Calculated properties

At the SevenNet-0 (machine-learned potential) level, theta-Al₂O₃ (-1.5% strain applied along the [010] axis) shows a V/N of 9.6 Å³ per atom. Measurements on unstrained Al2O3 (C2/m) find a volume of 9.37 Å³/atom (diffraction).
At the HSE06+D3(BJ) level, moncheite (PtTe₂) shows a V/N of 23.1 Å³ per atom. When it is measured, the volume is 24.43 Å³/atom (diffraction).
At the GGA-PBEsol level, Ga₄Al₂Sb₅As [No. 21] shows a V/N of 22.1 Å³ per atom.
According to HSE, NaLaLiInCl₆ [No. 146] has a V/N of 29.0 Å³ per atom.
According to SevenNet-l3i5 (machine-learned potential), BaZrSb₂O₈ [No. 164] has a V/N of 19.0 Å³ per atom.
At the PET-OMat-S (machine-learned potential) level, ZrNi2Zn3 [P6/mmm] shows a V/N of 14.4 Å³ per atom.
At the GGA-PBEsol level, Nb₃Mo₂ [No. 69] shows a V/N of 16.5 Å³ per atom.
At the GGA-PBEsol level, SnNbAsO6 [P312] shows a V/N of 11.8 Å³ per atom.
According to PET-OMat-S (machine-learned potential), Nb2AlC [R-3m] has a V/N of 15.0 Å³ per atom.
At the Stillinger-Weber (force field) level, ordered Cd₀.₂₅Zn₀.₇₅S₀.₂₅Te₀.₇₅ [No. 38] shows a V/N of 27.4 Å³ per atom.
According to MEAM (force field), VPt3 [Pm-3m] (-3% uniaxial strain along [001]) has a V/N of 14.3 Å³ per atom. Experimentally, unstrained VPt3 (Pm-3m) has a volume of 14.59 Å³/atom (diffraction).
According to r²SCAN, AlAs [P42/mnm] has a V/N of 23.9 Å³ per atom. In experiments on AlAs (F-43m), the volume is 22.67 Å³/atom (diffraction).
According to GGA-PBEsol, Föppl-structure LiO has a V/N of 8.0 Å³ per atom. When it is measured, the volume is 8.47 Å³/atom (diffraction).
According to r²SCAN, ordered Ge₀.₈Si₀.₂ [No. 160] has a V/N of 22.2 Å³ per atom.
According to r²SCAN, MgHfN₂ [No. 166] has a V/N of 11.1 Å³ per atom.
According to HISS, Hf₃C₂N [No. 139] has a V/N of 12.1 Å³ per atom.
According to DFT-LDA, C40 CrSi₂ has a V/N of 11.4 Å³ per atom. Measurements on it find a volume of 12.02 Å³/atom (diffraction).
According to BEEF-vdW, Hf4GaSi [I422] has a V/N of 19.3 Å³ per atom.
According to GGA-PBEsol, ordered SnCdS₀.₅Se₁.₅ [No. 160] has a V/N of 23.6 Å³ per atom.
According to r²SCAN, LaYRu₂Co₂B₄ [No. 21] has a V/N of 13.9 Å³ per atom.
According to r²SCAN, GaAl₄As₂N₃ [No. 5] has a V/N of 14.5 Å³ per atom.
At the r²SCAN level, Rb₃BAs₂ [No. 15] shows a V/N of 34.9 Å³ per atom. As measured, Rb3BAs2 (C2/c) has a volume of 34.62 Å³/atom (diffraction).
At the GGA-PBEsol level, Mo₂Al [No. 164] shows a V/N of 15.1 Å³ per atom.
According to DFT-LDA, ordered In₀.₇₅Ga₀.₂₅Te₀.₂₅S₀.₇₅ [No. 6] (remark: doubtful: it relaxed to a cell whose proportions differ from the given one's by over 8%) has a V/N of 23.6 Å³ per atom.
According to rMS-RPBEl, Rh2CuAl3 [P3m1] has a V/N of 14.2 Å³ per atom.
According to vdW-DF-cx, CuSi2P3 [Imm2] has a V/N of 18.2 Å³ per atom.
At the MACE-MPA-0 (machine-learned potential) level, Ni₄MgSb [No. 12] (remark: doubtful) shows a V/N of 13.3 Å³ per atom.
According to HISS, In₇P₂As₃Sb₂ [No. 160] has a V/N of 28.8 Å³ per atom.
According to GGA-PBEsol, ordered Mg₀.₅Hg₀.₅S [No. 12] has a V/N of 21.6 Å³ per atom.
At the r²SCAN level, KInS [No. 11] (+3% (001) biaxial strain) shows a V/N of 31.7 Å³ per atom.
According to MACE-MPA-0 (machine-learned potential), Sr₃ZnMg₃Si₂ [No. 189] has a V/N of 26.0 Å³ per atom.
At the rigid-ion Morse (force field) level, LiScSn₂O₆ [No. 146] (-2.4% strain applied along the [0001] axis) shows a V/N of 11.4 Å³ per atom.